{"formula": "In5GaAl2N8", "sg": "No. 8", "case": "-1.2% (001) biaxial strain", "xc": "r2SCAN", "mean atomic volume [Å3/atom]": 13.4}
{"formula": "IrPtGe2", "sg": "No. 31", "case": "-0.8% (001) biaxial strain", "xc": "r2SCAN", "mean atomic volume [Å3/atom]": 15.8}
{"formula": "B3Al2Sb5", "sg": "No. 119", "xc": "PET-MAD-S 1.6+D3(BJ) (machine-learned potential)", "mean atomic volume [Å3/atom]": 22.0}
{"formula": "TiGe", "sg": "No. 216", "xc": "AM05", "mean atomic volume [Å3/atom]": 24.1}
{"formula": "fluorite-type CoSi2", "sg": "Fm-3m", "xc": "r2SCAN", "mean atomic volume [Å3/atom]": 12.5, "observed": "volume 12.87 Å³/atom (diffraction)"}
{"formula": "zinc-blende indium antimonide", "xc": "r2SCAN", "mean atomic volume [Å3/atom]": 35.2, "observed": "volume 34.12 Å³/atom (diffraction)"}
{"formula": "PbCdSeTe", "sg": "R3m", "xc": "LDA", "mean atomic volume [Å3/atom]": 26.8}
{"formula": "CoPtNi4Cu2", "sg": "No. 156", "case": "pressurized to 5 GPa", "xc": "CHGNet 0.3.0 (machine-learned potential)", "mean atomic volume [Å3/atom]": 11.6}
{"formula": "V5SnN6", "sg": "No. 12", "xc": "PBEsol", "mean atomic volume [Å3/atom]": 9.2}
{"formula": "Sn2AlTaO6", "sg": "No. 123", "xc": "PBE", "mean atomic volume [Å3/atom]": 12.4}
{"formula": "vacancy-ordered double perovskite cesium hexachlorostannate", "xc": "LDA", "mean atomic volume [Å3/atom]": 26.8, "observed": "volume 30.97 Å³/atom (diffraction)"}
{"formula": "SnSi4C5", "sg": "No. 160", "xc": "GFN1-xTB (tight binding)", "mean atomic volume [Å3/atom]": 11.7}
{"formula": "barium triselenide (BaSe3)", "sg": "No. 113", "case": "uniaxial [100] strain of +1.5%", "xc": "LDA", "mean atomic volume [Å3/atom]": 26.2, "observed": "unstrained BaSe3 (P-421m): volume 28.15 Å³/atom (diffraction)"}
{"formula": "iron(III) tantalate (FeTaO4)", "sg": "No. 14", "case": "uniaxial [100] strain of +1.2%", "xc": "PBE", "mean atomic volume [Å3/atom]": 11.4}
{"formula": "InAu2As2P", "sg": "No. 156", "xc": "PET-OMat-S (machine-learned potential)", "mean atomic volume [Å3/atom]": 25.2}
{"formula": "Mn2AlBi", "sg": "No. 31", "xc": "PET-OMat-S (machine-learned potential)", "mean atomic volume [Å3/atom]": 17.4}
{"formula": "HfGe2SiO8", "sg": "No. 143", "case": "-1.2% (0001) biaxial strain", "xc": "PBE", "mean atomic volume [Å3/atom]": 19.5}
{"formula": "Y5Sb3", "sg": "No. 193", "case": "uniaxial [1-100] strain of -1%", "xc": "PET-MAD-S 1.6 (machine-learned potential)", "mean atomic volume [Å3/atom]": 27.4}
{"formula": "Li4AgF5", "sg": "No. 12", "case": "-1.5% (001) biaxial strain", "xc": "PBEsol", "mean atomic volume [Å3/atom]": 9.6}
{"formula": "rock-salt germanium telluride", "xc": "MS2", "mean atomic volume [Å3/atom]": 25.4, "observed": "volume 26.81 Å³/atom (diffraction)"}
{"formula": "CuPt-ordered InGaSb2", "case": "+2% (0001) biaxial strain", "xc": "PET-OMat-S (machine-learned potential)", "mean atomic volume [Å3/atom]": 34.3}
{"formula": "rhombohedral graphite (carbon)", "case": "initially C2/m", "xc": "rev-vdW-DF2", "mean atomic volume [Å3/atom]": 8.7, "observed": "volume 8.74 Å³/atom (diffraction)"}
{"formula": "KBiS2", "sg": "R-3m", "xc": "LDA", "mean atomic volume [Å3/atom]": 25.7, "observed": "volume 27.18 Å³/atom (293 K, diffraction)"}
{"formula": "LiMoC2", "sg": "No. 166", "xc": "PBEsol", "mean atomic volume [Å3/atom]": 10.3}
{"formula": "titanium aluminide (TiAl)", "sg": "No. 187", "case": "-1.6% (11-20) biaxial strain", "xc": "r2SCAN", "mean atomic volume [Å3/atom]": 16.4}
{"formula": "Li2AuGa", "sg": "No. 216", "xc": "rSCAN", "mean atomic volume [Å3/atom]": 14.7, "observed": "volume 14.81 Å³/atom (diffraction)"}
{"formula": "HfSn3O8", "sg": "No. 65", "case": "-0.5% (001) biaxial strain", "xc": "SevenNet-0 (machine-learned potential)", "mean atomic volume [Å3/atom]": 12.6}
{"formula": "CsKPtF6", "sg": "No. 216", "case": "uniaxial [111] strain of +3%", "xc": "PBEsol", "mean atomic volume [Å3/atom]": 18.6}
{"formula": "RuCoNi2Si8", "sg": "Cmmm", "case": "at 8 GPa", "xc": "PET-OMAD-S (machine-learned potential)", "mean atomic volume [Å3/atom]": 12.7}
{"formula": "Rb2AgSb", "sg": "Cmcm", "case": "+0.8% biaxial strain in the (100) plane", "xc": "PBEsol", "mean atomic volume [Å3/atom]": 37.1}
{"formula": "HfZrTa2Si4", "sg": "No. 6", "xc": "PBE", "mean atomic volume [Å3/atom]": 16.4}
{"formula": "rock-salt lead sulfide", "case": "uniaxial [111] strain of +1.2%", "xc": "SCAN", "mean atomic volume [Å3/atom]": 26.5, "observed": "unstrained PbS (Fm-3m): volume 25.91 Å³/atom (150 K, diffraction)"}